Computed values

| Compound | Symmetry | Functional | Remark | Result | lab value |
|---|---|---|---|---|---|
| Mg<sub>3</sub>MnTe<sub>4</sub> | I-42m, tetragonal | HSE06 hybrid DFT | - | theoretical smallest valence-to-conduction band separation at the same k-point 3.21 eV | - |
| Tl2Cu2GeSe4 | Ibam | HSE06 hybrid DFT | - | theoretical smallest valence-to-conduction band separation at the same k-point 1.13 eV; bandgap calculated with spin–orbit coupling (SOC) 0.46 eV | - |
| CdGa<sub>4</sub>Sb<sub>4</sub>S | R3m, rhombohedral | HSE06+D3 | - | theoretical smallest valence-to-conduction band separation at the same k-point 0.87 eV; bandgap calculated with spin–orbit coupling (SOC) 0.63 eV; density 5.58 g/cm³; energy relative to competing phases 9 meV atom⁻¹ | - |
| NaHoTe<sub>2</sub> | R-3m, rhombohedral | HSE06 hybrid DFT | 4f levels left out | theoretical smallest valence-to-conduction band separation at the same k-point 3.03 eV; bandgap calculated with spin–orbit coupling (SOC) 1.49 eV | - |
| Mg(IO<sub>3</sub>)<sub>2</sub> | P3, trigonal | HSE06 hybrid DFT | - | theoretical smallest valence-to-conduction band separation at the same k-point 5.09 eV | - |
| Ag<sub>2</sub>ZnSnS<sub>4</sub> | I-42m, tetragonal | HSE06 hybrid DFT | - | theoretical smallest valence-to-conduction band separation at the same k-point 1.34 eV | - |
| K<sub>2</sub>NpO<sub>4</sub> | I4/mmm, tetragonal | HSE06 hybrid DFT | - | theoretical smallest valence-to-conduction band separation at the same k-point 3.59 eV | - |
| ZnSiF<sub>6</sub> | R-3, rhombohedral | HSE06 hybrid DFT | - | theoretical smallest valence-to-conduction band separation at the same k-point 8.85 eV | - |
| Ag2HgGeTe3S | Cm | HSE06 hybrid DFT | - | theoretical smallest valence-to-conduction band separation at the same k-point 0.73 eV; density 6.21 g/cm³; energy relative to competing phases 34 meV atom⁻¹ | - |
| Bi4O7 | P-1 | HSE06+D3 | - | theoretical smallest valence-to-conduction band separation at the same k-point 2.46 eV; bandgap calculated with spin–orbit coupling (SOC) 2.31 eV; density 9.53 g/cm³; energy relative to competing phases -10 meV atom⁻¹ | band gap = 1.89 eV (optical gap quoted from earlier work), band gap = 1.82 eV (powder, UV-vis diffuse reflectance) |
| cubic perovskite SrGeO<sub>3</sub> | - | HSE06 hybrid DFT | - | theoretical smallest valence-to-conduction band separation at the same k-point 2.73 eV | smallest direct gap = 3.5 eV (cubic perovskite) |
| orthorhombic BaCu<sub>2</sub>S<sub>2</sub> | - | HSE06 hybrid DFT | - | theoretical smallest valence-to-conduction band separation at the same k-point 2.03 eV; bandgap calculated with spin–orbit coupling (SOC) 2.03 eV | band gap = 2.3 eV (α) |